With TPSS, we obtain for a neutral Al-on-Pt antisite in RuCo2PtAl4 (Cmmm) (under -1.5% of biaxial strain in the (001) plane ({100} on the underlying tetragonal axes), 32-atom cell, from the pure elements) (remark: doubtful: it includes the strain energy of another functional's geometry) a defect formation enthalpy ΔH<sub>f</sub> of 2.05 eV.
With DFT (r2SCAN), we obtain for the (0 0 1) facet of tetragonal Zr<sub>3</sub>CN<sub>2</sub> (I4/mmm) (13.8 Å thick film) a work function of 2.27 eV.
Calculations on a neutral P-on-B antisite (site 1 of 4) in B6N5P (R3) (48-atom cell, from the pure elements) with DFT (PBEsol) yield a defect formation enthalpy ΔH<sub>f</sub> of 6.51 eV.
Calculations on wurtzite CdS with DFT (r2SCAN) yield a volume per atom of 25.5 Å³ per atom. Experimentally, it has a volume of 25.12 Å³/atom (diffraction).
With BLYP, we obtain for a neutral Li_i center in Cs2PtCl6 (caesium hexachloroplatinate) (Fm-3m) (36-atom supercell, elemental reference states) (remark: doubtful: it includes the strain energy of another functional's geometry) a defect formation enthalpy ΔH<sub>f</sub> of -1.63 eV.
Calculations on the (1 0 0) facet of tetragonal MoAs<sub>2</sub> (I4/mmm) (5.0 Å thick film) with DFT (PBEsol) yield a calculated E<sub>gap</sub> of 0.00 eV. When bulk MoAs2 (C2/m) is measured, the band gap is 0 eV (a metal, no gap).
With DFT (PBEsol), we obtain for a Zr-on-Ti substitution (ZrTi) in orthorhombic TiSi (Cmmm) (+1.2% biaxial strain in the (100) plane, 1/16 doping) a density of states N(E) averaged over approximately E<sub>F</sub> ± 0.4 eV of 0.593 states/eV per atom.
With DFT (PBEsol), we obtain for collapsed tetragonal CaFe<sub>2</sub>As<sub>2</sub> a density of states N(E) averaged over approximately E<sub>F</sub> ± 0.4 eV of 0.624 states/eV per atom.